{"compound": "ordered Cd0.5Zn0.5S", "space_group": "#156", "method": "PBE+D3(BJ)", "elastic modulus C33 [GPa]": 125.3, "elastic modulus C44 [GPa]": 21.35, "polycrystalline Poisson's ratio ν (Hill average)": 0.349, "vL (polycrystal) [km s⁻¹]": 4.737, "transverse sound velocity vt of the polycrystalline aggregate [km s⁻¹]": 2.280, "Debye temperature (elastic) [K]": 270.5}
{"compound": "ReNbS4", "system": "two-dimensional structure", "method": "r²SCAN", "conduction band minimum below the vacuum level [eV]": 4.48}
{"compound": "ordered Sn0.125Si0.375Ge0.5", "space_group": "#156", "method": "PBE", "volume per atom [Å^3/atom]": 23.9}
{"compound": "SnSb2S2Te2", "system": "two-dimensional structure, biaxial strain ε∥ = +0.5%", "method": "revPBE", "remark": "doubtful", "IP [eV]": 4.43}
{"compound": "SrMn2As2", "space_group": "P-3m1", "system": "spins ferromagnetic", "method": "WC", "mean density of states in a window of roughly ±0.4 eV centred on EF [states/eV per atom]": 0.804, "spin polarisation near the Fermi level [%]": -5.19, "maximum local spin moment [μ_B]": 2.267, "lab value": "SrMn2As2 (trigonal CaAl2Si2-type, P-3m1): ordered moment 3.6 μB (for Mn, neutron diffraction)"}
{"compound": "Fe6Zn2BN", "space_group": "P4/mmm", "method": "r²SCAN", "mean density of states in a window of roughly ±0.2 eV centred on EF [states/eV per atom]": 0.667, "spin polarisation near the Fermi level [%]": -64.64, "maximum local spin moment [μ_B]": 2.317}
{"compound": "ZrHfCr2N4", "space_group": "#65", "system": "-4.5% equibiaxial strain in (001)", "method": "PBE", "d_max from Zr to its first coordination shell [angstrom]": 2.212, "relative change in the (001) interplanar spacing [%]": 2.747}
{"compound": "Si2GeC", "space_group": "P63mc", "system": "+1.5% biaxial strain in the (0001) plane", "method": "r2SCAN+SOC", "remark": "doubtful: it includes the strain energy of another functional's geometry", "strain energy [meV atom⁻¹]": 7.351}
{"compound": "InAgCd2", "space_group": "#216", "method": "PBEsol", "volume per atom [Å^3/atom]": 20.8}
{"compound": "CoMgO2", "space_group": "#160", "method": "PET-OMat-S (machine-learned potential)", "remark": "not the ground state", "volume per atom [Å^3/atom]": 12.3}
{"compound": "beta′-RuNb", "system": "uniaxial strain ∥ [110]: -0.5%", "method": "WC", "mean density of states in a window of roughly ±0.2 eV centred on EF [states/eV per atom]": 1.154, "average Fermi velocity [10⁵ m/s]": 4.692}
{"compound": "ScAlIn2O6", "space_group": "R3", "system": "+2.4% biaxial strain in the (10-10) plane", "method": "r²SCAN", "electron effective mass m* [m0]": 0.34}
{"compound": "AlV6SiC4", "space_group": "#187", "method": "PBE", "volumetric mass density [g/cc]": 5.253, "avg. NN distance rNN [angstrom]": 2.128, "lattice parameter a [angstrom]": 2.920, "cell parameter along the c axis [angstrom]": 17.50, "average V-site bond length (first coordination sphere) [angstrom]": 2.047}
{"compound": "Gd2Fe12P7", "space_group": "P-6", "method": "PBE+U", "volume per atom [Å^3/atom]": 12.2}
{"compound": "MgGeN2", "space_group": "#156", "method": "GW (G₀W₀@PBE)", "theoretical minimum vertical band gap [eV]": 1.004, "lab value": "MgGeN2 (Pna21): band gap 4.28 eV (film, optical transmittance)"}
{"compound": "SnSi2Ge3", "space_group": "#44", "method": "HSE06", "theoretical minimum vertical band gap [eV]": 1.214}
{"compound": "AgSrPO4", "space_group": "#63", "method": "HSE06@PBE", "theoretical minimum vertical band gap [eV]": 4.684}
{"compound": "AlB2-type MgB2", "space_group": "P6/mmm", "method": "PBE", "compression modulus [GPa]": 148, "lab value": "bulk modulus 151 GPa (X-ray powder diffraction in diamond anvil cell)"}
{"compound": "CoCu3", "space_group": "R-3m", "method": "PBE", "volume per atom [Å^3/atom]": 11.6}
{"compound": "CdI2-type MgI2", "space_group": "#164", "method": "PBE+D3(BJ)", "lowest optical phonon frequency at Γ (imaginary shown as negative) [cm⁻¹]": 66.67}
{"compound": "CuLiS2", "space_group": "#58", "system": "-3% equibiaxial strain in (010)", "method": "PBEsol", "theoretical band gap Eg [eV]": 0.41}
{"compound": "Ga2La", "space_group": "#191", "method": "PBEsol", "remark": "without LO-TO splitting", "ω_max(Γ) [cm⁻¹]": 247}
{"compound": "α′-Ag3In", "space_group": "Pm-3m", "method": "WC", "compression modulus [GPa]": 104}
{"compound": "NiRuGdSi2", "space_group": "#119", "system": "+2.25% strain along [001], no Poisson relaxation", "method": "r²SCAN", "magnetic moment [μB per atom]": 1.45}
{"compound": "NbYO4", "space_group": "#65", "method": "LAK", "theoretical band gap Eg [eV]": 2.70, "lab value": "NbYO4 (monoclinic fergusonite, C2/c): band gap 4.55 eV (powder, UV-vis diffuse reflectance)"}
{"compound": "Ga2InAs3", "space_group": "#119", "system": "+1.6% equibiaxial strain in (001)", "method": "RPBE", "strain energy [meV atom⁻¹]": 3.470, "average of the two in-plane principal stresses (tension taken as positive) [GPa]": 1.271}
{"compound": "TaTi", "space_group": "#221", "method": "PBE", "mean density of states in a window of roughly ±0.2 eV centred on EF [states/eV per atom]": 1.962, "average Fermi velocity [10⁵ m/s]": 3.824}
{"compound": "NbAgO3", "space_group": "#227", "method": "PW91", "theoretical minimum vertical band gap [eV]": 1.524, "lab value": "NbAgO3 (Pbcm): band gap 2.8 eV (polycrystal, UV-vis absorption)"}
{"compound": "ordered W0.75Mo0.25O3", "space_group": "#123", "system": "[100], [001] shear strain component = +3.38%", "method": "PBEsol", "theoretical band gap Eg [eV]": 0.19}
{"compound": "NbTaSe3", "space_group": "#11", "method": "RPBE", "remark": "doubtful: it includes the strain energy of another functional's geometry", "heat of formation [eV/atom]": -0.71}
{"compound": "IrAg2CuAl2", "space_group": "P-4m2", "system": "at 4 GPa", "method": "LAK", "mean density of states in a window of roughly ±0.2 eV centred on EF [states/eV per atom]": 0.300}
{"compound": "CaF2-type NiSi2", "system": "uniaxial strain ∥ [001]: -2.4%", "method": "TPSS", "volume per atom [Å^3/atom]": 13.0, "lab value": "unstrained NiSi2 (Fm-3m): volume 13.17 Å³/atom (diffraction)"}